Simulation summary

| compound | symmetry | system | method | remark | result | experiment |
|---|---|---|---|---|---|---|
| HfGe2SiO8 | Pmmm | at 7.5 GPa | DFT (PBEsol) | - | conduction-band effective mass 0.38 m_0 | - |
| La3ScO6 | R-3 | under biaxial strain of -1.5% in the (11-20) plane, other dimensions fixed | DFT (PBE) | - | ΔE vs. the undeformed cell 6.826 meV atom⁻¹; avg. in-plane stress (+ = tension) -4.324 GPa | - |
| Cu6InSn | P4/mmm | - | DFT (PBEsol) | - | volume per atom 13.8 Å³ per atom | - |
| RuIr | P4/mmm | - | DFT (r2SCAN) | - | volume per atom 13.9 Å³ per atom | - |
| NaMgGaO3 | C2/c | - | DFT (r2SCAN) | - | crystallographic density Dx 3.938 g/cm^3; avg. NN distance rNN 1.929 Å; lattice parameter along the a axis 5.659 Å; b lattice parameter 9.708 Å; cell length c 5.540 Å; interaxial angle β in the conventional cell 113.9 degrees | - |
| cubic lead hafnate | Pm-3m | - | HSE06@PBE | - | calculated band gap Eg 3.53 eV | PbHfO3 (perovskite, Pbam): band gap = 3.4 eV (optical measurement) |
| hexagonal boron nitride | - | - | DFT (PBE) | doubtful | direction-averaged hole mass mh (harmonic mean) 0.936 m_0 | - |
| BaRu2Sb2S | P4/mmm | - | WC | - | magnetization M 0.20 μ_B/atom | - |
| hafnium titanate (HfTiO4) | P21212 | - | DFT-LDA | - | volume per atom 10.8 Å³ per atom | - |
| Pt2Mo-type VNi2 | Immm | (010) plane strained biaxially by -1.5% | DFT (PBEsol) | - | volume per atom 10.9 Å³ per atom | unstrained VNi2 (Immm): volume = 11.57 Å³/atom (diffraction) |
| Zn3InAlO6 | R3m | -1% uniaxial strain along [0001] | DFT (PBEsol) | - | lowest zone-center optical phonon frequency (negative if imaginary) 53.34 1/cm | - |
| La2S2Te | I4/mmm | at 2 GPa | GW (G0W0 from PBE) | - | calculated band gap Eg 1.72 eV | - |
| beta-AgVO3 | Cm | - | PBE+U | - | magnetization M 0.00 μ_B/atom | - |
| CaCdAsI | P-6m2 | - | SCAN | - | heat of formation -0.72 eV atom⁻¹ | - |
| InGa3P4 | R3m | under biaxial strain of +2.4% in the (11-20) plane, other dimensions fixed | r²SCAN+rVV10 | - | conduction-band effective mass 0.10 m_0 | - |
| PbGe9 | Imm2 | ε_[100] = -3%, uniaxial | PET-OMAD-S (machine-learned potential) | - | volume per atom 24.0 Å³ per atom | - |